Computed values

rock-salt SnTe (No. 225) / vdW-DF3-opt1 / volume 31.6 Å³ per atom [experiment: volume = 31.11 Å³/atom (diffraction)]
hexagonal MgNiSc (No. 189) / optPBE-vdW / volume 17.8 Å³ per atom
wurtzite InN (P63mc), -0.8% uniaxial strain along [11-20] / vdW-DF2 / volume 17.1 Å³ per atom [experiment: unstrained InN (P63mc): volume = 15.39 Å³/atom (diffraction)]
rhombohedral Ti2MgC (No. 166) / HSEsol / volume 14.8 Å³ per atom
Mg2AuAg (Fm-3m) / MACE-MPA-0 (machine-learned potential) / volume 18.1 Å³ per atom
orthorhombic Sn2Cu5Au (No. 38) / r²SCAN / volume 15.0 Å³ per atom
tetragonal Al2SbAs (No. 115), 4 + 4 superlattice / GGA-PBEsol / volume 25.9 Å³ per atom
hexagonal GaHf2N (No. 194), +1.5% uniaxial strain along [1-100] / HISS / volume 15.4 Å³ per atom
rhombohedral AlTe (No. 166), -0.75% biaxial strain in the (0001) plane / r2SCAN+rVV10 / volume 31.1 Å³ per atom
orthorhombic Cu2Na4RbCsS4 (No. 65) / BEEF-vdW / volume 28.6 Å³ per atom
orthorhombic V2HfTaN4 (No. 25) / MACE-MPA-0 (machine-learned potential) / volume 10.2 Å³ per atom
orthorhombic AlTa3C (No. 63) / PET-OMAD-S (machine-learned potential) / volume 14.6 Å³ per atom
orthorhombic Ni2CuTa4 (No. 65) / r²SCAN / volume 14.7 Å³ per atom
tetragonal Ti3Te2 (No. 139) / rVV10 / volume 22.5 Å³ per atom
cubic Ra2NaO6Br (No. 225) / optB88-vdW / volume 14.8 Å³ per atom
orthorhombic CuAu (No. 59) / HSE12s (remark: doubtful: it relaxed to a cell whose proportions differ from the given one's by over 8%) / volume 15.1 Å³ per atom [experiment: CuAu (P4/mmm): volume = 14.39 Å³/atom (diffraction)]
monoclinic NiPt2Co (No. 12) / HSE / volume 13.9 Å³ per atom
tetragonal Cu4As (No. 87) / SOGGA11 / volume 13.6 Å³ per atom
cubic Sn2Pd (No. 225) / r2SCAN+SOC / volume 22.7 Å³ per atom [experiment: Sn2Pd (I41/acd): volume = 21.37 Å³/atom (diffraction)]
orthorhombic InB3Sb2As2 (No. 38) / TM / volume 18.7 Å³ per atom
tetragonal CoHf2 (No. 140) / GGA-PBEsol / volume 17.3 Å³ per atom
Mg3ZnO4 (P-43m), at 4 GPa / WC / volume 11.8 Å³ per atom
rhombohedral Pb2TlKBr6 (No. 146) / MACE-MPA-0 (machine-learned potential) / volume 40.2 Å³ per atom
tetragonal Fe3Ti2Y (No. 123) / HSE / volume 14.3 Å³ per atom